Computed values

According to rev-vdW-DF2, MgAl2SnO6 in No. 164 (under an applied pressure of 3 GPa) (remark: doubtful: the gap is so narrow that the bands may be crossed or inverted) has a calculated smallest direct gap of 0.016 eV.

At the PET-OMat-S (machine-learned potential) level, CdScAu in No. 189 shows an atomic volume of 20.6 Å^3/atom.

At the DFT-PBEsol level, orthorhombic indium vanadate (under an applied pressure of 15 GPa) shows a calculated VBM–CBM gap of 1.74 eV.

At the HSE12s level, TiOsFeAl in F-43m (+2.4% biaxial strain in the (001) plane) shows a magnetization M of 0.75 μB per atom.

At the SCAN level, Co2GaGe in No. 225 shows an atomic volume of 11.7 Å^3/atom.

At the PET-OMAD-S (machine-learned potential) level, BaMgGa4 in No. 191 shows a lowest zone-center optical phonon frequency (negative if imaginary) of 60.03 1/cm.

According to PET-OMat-S (machine-learned potential), Ni9AlSn2 in I4/mmm (I4/mmm order with 67% unlike pairs) has an atomic volume of 12.4 Å^3/atom.

According to DFT-PBEsol, La4Au3Ag in Pmm2 has an atomic volume of 26.8 Å^3/atom.

Experimentally, unstrained Ta2B (I4/mcm) has a volume of 13.56 Å³/atom (diffraction). According to DFT-PBEsol, Ta2B (ditantalum boride) in No. 140 (uniaxial strain ε = +3% along [100]) has an atomic volume of 13.6 Å^3/atom.

At the MACE-MPA-0+D3(BJ) (machine-learned potential) level, CaSnBi2O8 in No. 35 shows a total-energy difference E − E(ordered Cmmm) of 8.261 meV per atom.

At the DFT-PBEsol level, Ru2Ir3Co in No. 38 (uniaxial strain ε = -2% along [100]) shows an atomic volume of 13.1 Å^3/atom.

According to vdW-DF-cx, Ni2AuSn in No. 38 has a calculated VBM–CBM gap of 0.00 eV.

According to vdW-DF2, Mn3FePd4 in No. 10 (under biaxial strain of -1% in the (001) plane) has a magnetization M of 1.94 μB per atom.

According to r2SCAN+D3(BJ), C14H12F12I2N2 in No. 2 (remark: doubtful) has a hole eff. mass (directional harmonic avg.) of 6.200 m_0.

According to DFT-HSE06, Ba2STe in No. 129 has a calculated VBM–CBM gap of 2.58 eV.

At the rVV10 level, C20F18 in No. 5 shows an atomic volume of 11.2 Å^3/atom.

At the TM level, Ti2NiF9 in No. 164 shows a magnetization M of 0.23 μB per atom.

At the TASK level, Zn3Al2S5Se in No. 146 (under biaxial strain of +3% in the (0001) plane) shows a calculated VBM–CBM gap of 3.53 eV.

According to DFT-PBEsol, TiIrSi in No. 62 (under an applied pressure of 10 GPa) has a DOS within ~0.4 eV of EF of 0.618 states/eV per atom.

Experimentally, TiSe2 (P-3c1) has a band gap of 0.09 eV (film, 3 layers, 10 K, ARPES). At the HSE12s level, TiSe2 (titanium diselenide) in No. 166 (under biaxial strain of +2.4% in the (0001) plane) (remark: doubtful) shows a calculated smallest direct gap of 0.944 eV.

At the PET-OMat-S (machine-learned potential) level, Al4RuCo4Ni in No. 123 shows a formation energy of -0.43 eV atom⁻¹.

At the DFT-HSE06 level, MnPt3Ni4 in No. 123 (under biaxial strain of -0.5% in the (001) plane) (remark: not the ground state) shows a calculated VBM–CBM gap of 0.00 eV.

According to optB88-vdW, NbMo3SSe7 in No. 6 (remark: doubtful: it includes the strain energy of another functional's geometry) has a formation energy of -0.78 eV atom⁻¹.

At the DFT-r2SCAN level, Al2TaN3O in No. 71 shows a DOS within ~0.2 eV of EF of 0.172 states/eV per atom.